{"formula": "zinc-blende ZnO", "xc": "PBE+D3(BJ)", "V/N [A^3/atom]": 12.1, "measured": "ZnO (P63mc): volume = 11.90 Å³/atom (298 K, diffraction)"}
{"formula": "MgZn2O3", "sg": "Imm2", "xc": "vdW-DF-cx", "V/N [A^3/atom]": 12.1}
{"formula": "rock-salt tin monotelluride", "sg": "No. 225", "xc": "PBEsol", "V/N [A^3/atom]": 31.1, "measured": "volume = 31.45 Å³/atom (diffraction)"}
{"formula": "WSSe", "sg": "No. 8", "case": "+1.5% uniaxial strain along [010]", "xc": "PBE+D3(BJ)", "V/N [A^3/atom]": 18.9}